Computed values

1. Zr₂Ti₂NbN₅ in Immm, orthorhombic, under 4 GPa pressure: DFT-PBEsol volume 10.5 Å³ per atom
2. In4GaAs2Sb3 in Cm, +1.5% biaxial strain in the (100) plane: PET-OMAD-S (machine-learned potential) volume 31.2 Å³ per atom
3. K₂Sr₈Si₃S₅ in Fmm2, orthorhombic, under 1.5 GPa pressure: DFT (r2SCAN) volume 28.5 Å³ per atom
4. CuSbC₂O₆ in R3̄, rhombohedral, under 4.5 GPa pressure: PET-MAD-S 1.6 (machine-learned potential) volume 10.7 Å³ per atom
5. ScFeGe in P6̄2m, hexagonal, biaxial ε_∥ = -1%, (101̄0) plane: PET-OMat-S (machine-learned potential) volume 15.8 Å³ per atom
6. MnFeCoNi in Pmm2, +1.6% uniaxial strain along [100]: MEAM (force field) volume 11.6 Å³ per atom
7. TlSe-type TlS, under 8 GPa pressure: DFT (r2SCAN) volume 22.4 Å³ per atom [experiment: TlS (I4/mcm) at ambient pressure: volume = 25.76 Å³/atom (diffraction)]
8. AlSb: DFT (r2SCAN) volume 29.5 Å³ per atom [experiment: volume = 28.86 Å³/atom (diffraction)]
9. YFe2Co in R-3m: DFT-PBE volume 15.2 Å³ per atom
10. Zr₂InC MAX phase in P6₃/mmc, hexagonal, biaxial ε_∥ = +3%, (0001) plane: MACE-MPA-0 (machine-learned potential) volume 19.1 Å³ per atom
11. Sn6TeS2Se3 in Cm: DFT-PBEsol volume 27.9 Å³ per atom
12. Ba₂ZrTiO₆ in Pmm2, orthorhombic: DFT-PBE volume 14.4 Å³ per atom
13. Pb₂ZnF₆ in I4/mmm, tetragonal, under 5 GPa pressure: optB88-vdW volume 13.4 Å³ per atom
14. 2H-WSe₂, under 6 GPa pressure: GFN1-xTB (tight binding) volume 17.3 Å³ per atom [experiment: WSe2 (P63/mmc) at ambient pressure: volume = 20.15 Å³/atom (diffraction)]
15. W₃Hf₄MoSi₈ in Pm, monoclinic: MACE-MPA-0 (machine-learned potential) (remark: doubtful: it relaxed to a cell whose proportions differ from the given one's by over 8%) volume 15.6 Å³ per atom
16. CaSrSn₂O₆ in P4/mmm, tetragonal: DFT (r2SCAN) volume 13.2 Å³ per atom
17. Mg₂CdSnO₄ in Pmm2, orthorhombic: rev-vdW-DF2 volume 16.7 Å³ per atom
18. B2 RuSc in Pm-3m: PET-OMAD-S (machine-learned potential) volume 15.8 Å³ per atom [experiment: volume = 16.43 Å³/atom (diffraction)]
19. Cd3HgSe4 in R-3m: MACE-MPA-0 (machine-learned potential) volume 24.0 Å³ per atom
20. NbZrC2 in P4/mmm: DFT-PBEsol volume 11.8 Å³ per atom
21. K₂CoNiF₆ in P4/mmm, tetragonal: DFT-PBEsol (remark: doubtful: a missing or small moment may come from starting with too little spin, or none) volume 12.2 Å³ per atom
22. Zn4SSeTe2 in Pm, at 1.5 GPa: DFT-PBE volume 24.7 Å³ per atom
23. Ag₂In₂Sn in Cm, monoclinic, biaxial ε_∥ = -1%, (100) plane: DFT-PBEsol volume 21.5 Å³ per atom
24. Sn4GeS3Te2 in Cm, +1.5% uniaxial strain along [010]: PET-MAD-S 1.6 (machine-learned potential) (remark: doubtful: it relaxed to a cell whose proportions differ from the given one's by over 8%) volume 27.8 Å³ per atom
25. Co₉Pd in Amm2, orthorhombic: PET-OMat-S (machine-learned potential) volume 11.3 Å³ per atom
26. NaLaPb2O6 in P4/mmm: MACE-MPA-0 (machine-learned potential) volume 15.3 Å³ per atom
27. Mo₃ReS₇Se in P3m1, trigonal, biaxial ε_∥ = +1%, (0001) plane: PBE+D3(BJ) volume 17.7 Å³ per atom
28. VMn₂Al in P4₂/mmc, tetragonal: DFT-PBE (remark: doubtful) volume 12.3 Å³ per atom
29. LaAgO₂ in R3̄m, rhombohedral, under 2.5 GPa pressure: PBE+SOC volume 19.2 Å³ per atom
30. Ni₄GeSi₃ in R3, rhombohedral: PET-OMat-S (machine-learned potential) volume 11.9 Å³ per atom
31. BaSrZr₂O₆ in Fm3̄m, cubic, under 8 GPa pressure: DFT-PBEsol volume 13.8 Å³ per atom
32. Co₄ZnPb in P6̄m2, hexagonal: DFT-PBE volume 13.8 Å³ per atom